Task: estimate the HISS result for Al4PAs3 (P3m1, #156).
Answer: calculated Eg 2.65 eV

Q: What does TASK give for Y5P4S (I4/m, #87)?
A: The calculated Eg is 0.00 eV.

Task: estimate the HSE03 result for the (100) surface of ScIn3AlN5 (Imm2) (3.4 Å film).
Answer: calculated Eg 1.77 eV

Task: estimate the HSE06 result for CsY2Br7 (Cmmm, #65).
Answer: calculated Eg 4.09 eV

Task: estimate the HSE06 result for La3Pt2NiZnSn2 (Amm2, #38).
Answer: calculated Eg 0.00 eV

Q: What does HISS give for a (0 0 1) slab of Ta5Sb4 (I4/m, #87) (7.0 Å film)?
A: The calculated Eg is 0.00 eV.

Q: What does WC give for a (0 0 1) slab of pyrite-type SiN2 (8.9 Å film)?
A: The calculated Eg is 3.30 eV.

Q: What does HSE06 give for a (101) film of Mg3AuAg2 (about 9 Å thick ({310} on the underlying cubic axes))?
A: The calculated Eg is 0.00 eV.

Q: What does r2SCAN+D3(BJ) give for an atomically thin sheet of orthorhombic CuGeO3 (1 layer) (remark: not the ground state)?
A: The calculated Eg is 1.02 eV.
When bulk CuGeO3 (orthorhombic chain germanate, Pmma) is measured, the band gap is 3.5 eV (optical absorption).

Q: What does HSE06 give for a (1 0 0) slab of BaGa (I4/mmm, #139) (14.6 Å film)?
A: The calculated Eg is 0.00 eV.

Q: What does TASK give for a (1 1 0) slab of Ca2Ti2SnO8 (C2/m, #12) (10.5 Å film)?
A: The calculated Eg is 4.06 eV.

Q: What does PBEsol give for Sr2CuPd (Cm, #8)?
A: The calculated Eg is 0.00 eV.

Q: What does HSE03 give for an atomically thin sheet of BiSb3Se4Te2 (Cm, #8) (2 layers)?
A: The calculated Eg is 1.03 eV.

Task: estimate the HSE12s result for CaMgAg4Au (I-4m2).
Answer: calculated Eg 0.00 eV

Q: What does HSE06 give for a (1 0 0) slab of BaPdO3 (C2/m, #12) (9.7 Å film)?
A: The calculated Eg is 3.31 eV.

Task: estimate the BEEF-vdW result for a (1 0 0) slab of In3Ga2AsSb4 (Imm2, #44) (6.7 Å film).
Answer: calculated Eg 0.15 eV

Task: estimate the HSE06 result for NaAcPb2Se3S (Imm2).
Answer: calculated Eg 1.43 eV

Q: What does vdW-DF-C09 give for Sn7C (P-4m2)?
A: The calculated Eg is 0.00 eV.

Q: What does HSE06 give for a (0 1 0) slab of Tl2PdClBr3 (Amm2, #38) (20.2 Å film)?
A: The calculated Eg is 2.17 eV.

Q: What does PBEsol+DMFT give for LiMnCl3 (R-3, #148)?
A: The calculated Eg is 5.58 eV.

Task: estimate the r2SCAN result for a (1 0 0) slab of NaZnAsO4 (I-4, #82) (5.1 Å film).
Answer: calculated Eg 3.71 eV

Q: What does r2SCAN give for a film with its surfaces parallel to the (001) planes of NiHfAs2 (about 13 Å thick (on the ordered crystal's own axes), with P for the outermost As)?
A: The calculated Eg is 0.00 eV.

Q: What does TASK give for NbRu5Si4 (P4/mmm, #123)?
A: The calculated Eg is 0.00 eV.

Q: What does r2SCAN give for the (100) surface of Ir3Rh (I4/mmm) (7.6 Å film)?
A: The calculated Eg is 0.00 eV.

Task: estimate the HSEsol result for a (1 1 0) slab of W2Co3Pt4 (C2/m, #12) (10.3 Å film).
Answer: calculated Eg 0.00 eV

Q: What does HSE06 give for a film with its surfaces parallel to the (100) planes of YCu2Si2 (about 8 Å thick, with Ag for the outermost Cu)?
A: The calculated Eg is 0.00 eV.

Q: What does HSE12s give for an atomically thin sheet of PVS4 (C2/m, #12) (1 layer) (remark: doubtful)?
A: The calculated Eg is 1.29 eV.

Task: estimate the PBEsol+DMFT result for NaPdTl2F6 (I4/mmm, #139).
Answer: calculated Eg 0.00 eV

Task: estimate the HSE12s result for Rh5Pd (P4/mmm, #123).
Answer: calculated Eg 0.00 eV

Q: What does r2SCAN give for NbCo3NiAg (R3m, #160)?
A: The calculated Eg is 0.00 eV.

Q: What does r2SCAN give for Hg4Zn2Se3S3 (Cm)?
A: The calculated Eg is 0.00 eV.

Q: What does HSEsol give for Ti3NiAgAl (I4/mmm, #139)?
A: The calculated Eg is 0.00 eV.